DFT results

HfTiO4 (space group P21/m), (010) surface, 7.3 Å film; DFT-PBEsol; EA 3.98 eV
alpha-cristobalite SiO2 (space group P41212), neutral H interstitial, 24-atom cell, Si-rich; DFT-PBEsol; formation enthalpy 2.44 eV
SnSi5 (space group P-3m1), neutral Si vacancy (site 5 of 5), in the silicon-rich limit, using a cell of 36 atoms; DFT-PBEsol; formation enthalpy 0.76 eV
Pd2AuSn2 (space group P3m1); DFT-PBEsol (remark: doubtful); density of states N(E) averaged over approximately E_F ± 0.4 eV 0.323 states/eV per atom
cubic In2Ge2O7, Bi at the Ge position, sublattice concentration 1/8; DFT-r2SCAN; unit cell dimension a 9.872 Å; avg. dopant–NN distance (6 neighbors) 2.204 Å; change in average atomic volume 4.095 %
Heusler VMn2Al; DFT-PBEsol (remark: doubtful); calculated energy gap 0.00 eV
(0 0 1)-oriented Zr2Ag surface (space group I4/mmm), 17.9 Å thick layer; DFT-r2SCAN; electron work function 3.73 eV
ScTaS6 (space group Pm); DFT (LDA); isotropic shear modulus μ (Hill approximation) 32.19 GPa; E_VRH 81.04 GPa; ν_H 0.259
3R-MoTe2; rVV10; calculated energy gap 0.70 eV [experimental value: MoTe2 (2H, P63/mmc): band gap = 0.86 eV (300 K, near-infrared transmission in diamond anvil cell)]
ZrTaW2Si8 (space group C222); DFT-PBE (remark: doubtful: it includes the strain energy of another functional's geometry); formation enthalpy -0.34 eV/atom
SnSSe (space group Imma), neutral Sn-on-Se antisite defect, 24-atom simulation cell, with respect to the elemental phases; PBE+D3(BJ); formation enthalpy 0.75 eV
(1 0 0)-oriented Li2HfO3 surface (space group C2/m), 18.7 Å thick layer; HSE06@PBE; calculated energy gap 6.00 eV
Mn3Ir (space group P63/mmc), (10-10) surface, 13.4 Å film; DFT-PBEsol (remark: doubtful: it includes the strain energy of another functional's geometry); surface energy per unit area 3.14 J/m2
Te2GeO6 (space group P21/c), P substituting for O (site 2 of 3), 1 in 24; DFT-PBEsol; unit cell dimension a 5.307 Å; length of lattice vector b 6.914 Å; lattice parameter c 8.977 Å; avg. dopant–NN distance (2 neighbors) 2.387 Å; change in average atomic volume 3.089 %
Ti3Ta2NbC6 (space group P2/m); DFT-r2SCAN; mean atomic volume 10.7 Å^3/atom
ScAlN2 (space group P3m1), C at the N position (next to 1 Al and 3 Sc), sublattice concentration 1/18; MACE-MPA-0 (machine-learned potential); substitution energy E_sub 3.98 eV
PtTe (space group R-3m), (11-20) surface, 7.9 Å film; DFT-PBE; average nearest-neighbor distance ⟨d_NN⟩ 2.606 Å; film thickness measured between the outermost atomic centers 6.253 Å; shortest interatomic distance 2.593 Å
Ga5P2As3 (space group Cm), neutral As vacancy (site 1 of 2), 30-atom simulation cell, with respect to the elemental phases; DFT-r2SCAN; formation enthalpy 3.79 eV
Ga3AlAs2PSb (space group Pm); PBE+D3; mean atomic volume 24.3 Å^3/atom
Si6GeSn5 (space group P3m1), Sb at the Sn position (site 5 of 5), sublattice concentration 1/15; DFT-PBE (remark: doubtful); substitution energy E_sub 0.50 eV
(0 0 1)-oriented ε-FeSi surface (space group P213), 8.8 Å thick layer; DFT-PBEsol (remark: doubtful); surface energy per unit area 2.58 J/m2
WMo3S8 (space group Pmm2), neutral Mo vacancy (site 1 of 3), 24-atom simulation cell, with respect to the elemental phases; vdW-DF (remark: doubtful: it includes the strain energy of another functional's geometry); formation enthalpy 6.00 eV
TaNbN2 (space group P-6m2); PW91; density of states N(E) averaged over approximately E_F ± 0.4 eV 0.191 states/eV per atom
AgCuSn (space group I4/mmm); DFT-PBE; elastic stiffness constant C33 126.7 GPa; elastic stiffness constant C44 6.31 GPa; ν_H 0.407; speed of sound (longitudinal, polycrystalline) 3.220 km s⁻¹; shear sound speed (polycrystalline) 1.274 km s⁻¹; Debye temperature from elastic constants 160.9 K
(11-20)-oriented NiCu surface (space group P-6m2), 6.2 Å thick layer; optB88-vdW (remark: doubtful: it includes the strain energy of another functional's geometry); surface energy per unit area 2.48 J/m2
(1 1 0)-oriented CoTi surface (space group Pm-3m), 12.5 Å thick layer; RPBE; density of states N(E) averaged over approximately E_F ± 0.2 eV 0.796 states/eV per atom
BaPbSO5 (space group Cm); DFT-PBEsol; electron effective mass 0.79 m_0
In8Ga4PNSb10 (space group P3m1); DFT-r2SCAN; mean atomic volume 30.6 Å^3/atom
(1 0 1)-oriented BaSrCl4 surface (space group P4/mmm), 8.2 Å thick layer; HSE06@PBE; EA 1.55 eV
molysite (FeCl3), nanosheet, 3-layer slab; r²SCAN+rVV10 (remark: not the ground state); highest spin magnetic moment among all atomic sites 3.994 μ_B
(0 1 0)-oriented HfSnO4 surface (space group P21/m), 6.9 Å thick layer; DFT-PBE (remark: doubtful: it includes the strain energy of another functional's geometry); surface energy per unit area 1.14 J/m2
SnSi7C4Ge4 (space group P3m1), Ga at the Si position (site 4 of 7), 14.3% Ga-doped; DFT (LDA); density of states N(E) averaged over approximately E_F ± 0.4 eV 0.131 states/eV per atom